DFT results

Crystal & Space group & System & expt. & Functional & Remark & Result \\
\hline
ordered Sc$_{0.5}$Al$_{0.5}$N & P4/mmm & under biaxial strain of +3.6% in the (001) plane, other dimensions fixed & - & r2SCAN & - & mean nearest-neighbour distance 2.162 Å; minimum distance from Al to its nearest neighbors 2.162 Å; maximum first-shell Al–neighbour separation r$_{max}$ 2.234 Å \\
ordered Hf$_{0.5}$Ti$_{0.5}$Zn & P4mm & same cell size and shape as HfTiAg$_2$ & - & r2SCAN & doubtful: differences from other cells or methods may come from unequal k-meshes, smearings or other settings & softest optical mode frequency at q = 0 (negative if unstable) 108.8 cm^-1 \\
Sc$_3$C$_2$ & P$\bar{3}$m1 & - & - & AM05 & - & ρλ product along [001] 806.1 10⁻¹⁶ Ω m² \\
Ta2AgPdAl2 & C2/m & on the lattice of Ta2CuPdAl2 & - & HSE06 & - & softest optical mode frequency at q = 0 (negative if unstable) 55.86 cm^-1 \\
Mo2N & P-31m & on the lattice of Ta2N & unstrained Mo2N (phase not stated): band gap 0 eV (a metal, no gap) & HSE06 & - & calculated VBM–CBM gap 0.0 eV \\
Ga$_7$P$_3$As$_3$Sb & R3m & uniaxial strain ε = +1.2% along [0001] & - & PBEsol & - & softest optical mode frequency at q = 0 (negative if unstable) 33.31 cm^-1 \\
CdTiO3 & Cmc21 & - & CdTiO3 (phase not stated): band gap 2.8 eV & r2SCAN & - & calculated VBM–CBM gap 2.6 eV \\
NiCN$_2$ & R$\bar{3}$m & (0001) biaxial strain, ε = -1.5% & - & LDA & - & maximum site-projected spin moment 1.087 μ_B \\
HfTiMoZn & F-43m & - & - & MS1 & - & calculated VBM–CBM gap 0.0 eV \\
InBAl$_3$Sb$_5$ & Imm2 & - & - & r²SCANh & - & calculated VBM–CBM gap 0.6 eV \\
CrPb$_2$ & I4/mmm & - & - & LDA & not the ground state & net spin moment 1.2 Bohr magnetons per atom \\
dehydroxylated pyrophyllite (Al$_2$Si$_4$O$_{11}$) & - & - & - & HSE06+D3(BJ) & without LO-TO splitting & highest optical phonon frequency at Γ 1152 cm^-1 \\
BaLaV$_2$O$_5$ & P4/mmm & - & - & PBEsol+U & - & mean atomic volume 14 Å³ per atom \\
MoRhCu4 & F-43m & - & - & SCAN & - & mean atomic volume 12 Å³ per atom \\
AgBrCl & P2$_1$/m & - & - & r²SCAN+D3(BJ) & without LO-TO splitting & highest optical phonon frequency at Γ 242 cm^-1 \\
Rb3K3OTe2 & Fmm2 & - & - & PBEsol & - & B$_0$ 13 GPa \\
Sc$_2$Ti$_3$N$_4$ & P$\bar{3}$m1 & - & - & PBEsol & - & ΔH$_f$ -1.8 eV atom⁻¹ \\
KLiCu$_2$Br$_4$ & I222 & uniaxial strain ε = +1% along [010] & - & r2SCAN & - & softest optical mode frequency at q = 0 (negative if unstable) 34.80 cm^-1 \\
Al2AsGaInN3 & Pm & - & - & r2SCAN & - & average distance d$_{avg}$ from Ga to the 2 nearest atoms 2.006 Å; average distance d$_{avg}$ from In to the 2 nearest atoms 2.130 Å \\
Au$_4$Cu & I4/mmm & - & - & EAM (force field) & without LO-TO splitting & highest optical phonon frequency at Γ 178 cm^-1 \\
BaAuAlGe2 & I4mm & - & - & HSE06 & - & density of electronic states g(E) within roughly 0.2 eV on either side of the Fermi level 0.304 states/eV per atom \\
B33 HfNi & Cmcm & - & - & PET-OMAD-S (machine-learned potential) & without LO-TO splitting & highest optical phonon frequency at Γ 219 cm^-1 \\
CdZn3Se4 & P-4m2 & -1.5% biaxial strain in the (110) plane & - & MS-PBEl & - & mean atomic volume 24 Å³ per atom \\
Cd$_2$Pb$_2$SSe$_3$ & P3m1 & - & - & r2SCAN & doubtful & conduction-band effective mass 0.60 m₀ \\
HfZrZnIn & P4mm & - & - & PBEsol & - & softest optical mode frequency at q = 0 (negative if unstable) 88.83 cm^-1 \\
BaCaZn & P4/mmm & - & - & r2SCAN & - & ρλ product along [001] 28.89 10⁻¹⁶ Ω m² \\
TaPd2 & Cmcm & - & TaPd2 (Immm): volume 15.36 Å³/atom (diffraction) & PBEsol & - & mean atomic volume 16 Å³ per atom \\
YTiC & P4/nmm & - & - & TM & - & ΔH$_f$ -0.3 eV atom⁻¹ \\
Cr$_3$Si & Pm$\bar{3}$n & (110) biaxial strain, ε = -2.4% & - & PBEsol & without LO-TO splitting & highest optical phonon frequency at Γ 467 cm^-1 \\
Zr$_2$Si$_3$C$_4$Ge & I$\bar{4}$m2 & - & - & HSE06 & - & ΔH$_f$ 0.1 eV atom⁻¹ \\
V5Ag & P2/m & - & - & HSE12 & - & calculated VBM–CBM gap 0.0 eV \\
Pt$_3$TeS$_3$Se$_2$ & Cm & - & - & LDA & - & density of electronic states g(E) within roughly 0.2 eV on either side of the Fermi level 0.202 states/eV per atom \\